compound, symmetry, system, functional, remark, result, lab value
Sc2BiSbTe6, "Cm, No. 8", "free-standing 2D crystal, 2 layers", r²SCAN+D3(BJ), doubtful, ionization potential (IP) 5.34 eV, -
In2Ga2P3As(11-20) slab, "P3m1, No. 156", 8.0 Å film, hybrid DFT (HSE06), -, mean NN distance 2.418 angstrom; distance between the top and bottom atomic planes of the slab 6.997 angstrom; closest atom–atom distance 2.293 angstrom, -
Hf6Sn2Ge, -, "thin (10-10)-oriented layer, about 13 Å thick (on the ordered crystal's own axes), with Pb for the outermost Sn", hybrid DFT (HSE06), -, calculated VBM–CBM gap 0.00 eV, -
Mg5VRh6(010) slab, "Cmmm, No. 65", 6.5 Å film, DFT (PBEsol), -, work function Φ 4.17 eV, -
Cu4Al(10-11) slab, "P-3m1, No. 164", 9.0 Å film, hybrid DFT (HSE06), -, calculated VBM–CBM gap 0.00 eV, -
Zr4AlAs, "P4/mcc, No. 124", -, DFT (PBEsol), without LO-TO splitting, highest Γ-point phonon frequency 357 1/cm, -
SrMnBi2, "C2, No. 5", -, vdW-DF2, -, maximum spin magnetic moment on a single atom 3.556 Bohr magnetons, "SrMnBi2 (I4/mmm): ordered moment = 3.75 μB (for Mn, at 10 K, by neutron diffraction, on a single crystal)"
Sc2CuAg3Al6, "P-6m2, No. 187", -, DFT (PBEsol), doubtful: the cell and its end members may not have kept one structure, formation energy referenced to the P6/mmm phases of ScCu2Al3 and ScAg2Al3 8.031 meV/atom, -
Sr2SbSnP(010) slab, "P21/m, No. 11", 13.2 Å film, DFT (PBEsol), -, specific surface energy 0.63 J m⁻², -
Co2CuPtNi3, "P-1, No. 2", -, DFT (PBEsol), -, average volume per atom 11.3 Å³/atom, -
NiIn6Bi2, "P-62m, No. 189", -, DFT-LDA, doubtful: it includes the strain energy of another functional's geometry, formation energy from the elements 0.02 eV/atom, -
CoGeTe, Pbca, "neutral Ge vacancy, 24-atom cell", DFT-LDA, "doubtful: the moment doesn't fit the electron count, so bands are partly filled on this k-mesh", total spin moment per cell 1.615 Bohr magnetons; maximum spin magnetic moment on a single atom 0.694 Bohr magnetons, -
MoFe3Co, "P1, No. 1", -, DFT (PBEsol), -, average volume per atom 11.7 Å³/atom, -
UCu2Si2, "I4/mmm, No. 139", "uranium-site lanthanum, 1 in 5", hybrid DFT (HSE06), -, electronic density of states near the Fermi level (within about 0.4 eV) 0.275 states/eV per atom; electron spin polarization in an energy window around EF 37.12 %; total spin moment per cell 10.91 Bohr magnetons; maximum spin magnetic moment on a single atom 2.462 Bohr magnetons, -
La2PtAs2, P63/mmc, "(10-10) surface, 7.5 Å film", DFT (r2SCAN), -, work function Φ 3.10 eV, -
Zr3Ta3Al2C4, "P3m1, No. 156", "neutral carbon vacancy (site 4 of 4), 36-atom cell", DFT (r2SCAN), -, electronic density of states near the Fermi level (within about 0.4 eV) 0.349 states/eV per atom, -
Sc6CuTe2, "P-62m, No. 189", -, DFT (PBEsol), -, formation energy from the elements -0.67 eV/atom, -
Zr2NiP2(11-20) slab, "P63/mmc, No. 194", 7.5 Å film, DFT (r2SCAN), -, mean NN distance 2.402 angstrom; distance between the top and bottom atomic planes of the slab 6.006 angstrom; closest atom–atom distance 2.098 angstrom, -
Zr2NbSi2, "P4/mbm, No. 127", -, DFT (r2SCAN), -, elastic tensor component C33 241.0 GPa; elastic tensor component C44 127.8 GPa; Poisson's ratio (Hill) 0.216; polycrystalline longitudinal sound velocity 7.035 km s⁻¹; transverse acoustic velocity vT in polycrystalline form 4.233 km s⁻¹; θD^el 534.4 K, -
Ag2ZnIn, "I4/mmm, No. 139", "silver-site gold, 1 in 16", hybrid DFT (HSE06), -, substitution energy -0.29 eV, -
post-perovskite NaCoF3, -, "fluorine-site chlorine (site 1 of 2), 1 in 18", hybrid DFT (HSE06), "doubtful: the run may have ended in a false, metastable or unconverged electronic or spin state", substitution energy 2.70 eV, -
Zr2WGe2, P4/mbm, "Ta substituting for Zr, 1 in 12", DFT (PBEsol), -, electronic density of states near the Fermi level (within about 0.4 eV) 0.375 states/eV per atom, -
InGa5Sb6, "P2, No. 3", "gallium-site tin (site 2 of 3), 1 in 10", TM, -, calculated energy gap between occupied and unoccupied states 0.000 eV, -
ordered PbS0.625Se0.375, "Pmm2, No. 25", -, DFT (r2SCAN), -, unit-cell parameter a 4.272 angstrom; b 6.071 angstrom; c 17.10 angstrom, -
molybdenum trioxide (MoO3), "P4/nmm, No. 129", -, DFT (r2SCAN), -, transverse acoustic velocity vT in polycrystalline form 4.239 km s⁻¹; θD^el 577.3 K, "MoO3 (Pnma): Debye temperature = 340 K (calorimetric, specific heat)"
Pt2Ni5(100) slab, "C2/m, No. 12", 4.0 Å film, MEAM (force field), -, specific surface energy 2.39 J m⁻², -
TeOSe, P21/m, "Sb substituting for Se, 1 in 8", r²SCAN+D3(BJ), -, unit-cell parameter a 4.344 angstrom; b 3.754 angstrom; c 7.877 angstrom; mean distance between the dopant and its 2 nearest neighbours 2.876 angstrom; change in average atomic volume 2.671 %, -
V4W5(010) slab, "C2/m, No. 12", 6.5 Å film, DFT (PBEsol), -, work function Φ 4.92 eV, -
CaCo2SiP, "I4mm, No. 107", -, r²SCAN+rVV10, -, electronic density of states near the Fermi level (within about 0.2 eV) 0.522 states/eV per atom, -
Mg3ZnAl3(0001) slab, "P63/m, No. 176", 11.7 Å film, DFT (r2SCAN), -, mean NN distance 2.862 angstrom; distance between the top and bottom atomic planes of the slab 9.788 angstrom; closest atom–atom distance 2.831 angstrom, -
MgMoRh2, "P4/mmm, No. 123", "neutral rhodium vacancy, 32-atom cell", DFT (r2SCAN), -, electronic density of states near the Fermi level (within about 0.4 eV) 0.648 states/eV per atom, -
TiNb2Zn6(10-10) slab, "P6/mmm, No. 191", 6.3 Å film, DFT (r2SCAN), -, work function Φ 4.92 eV, -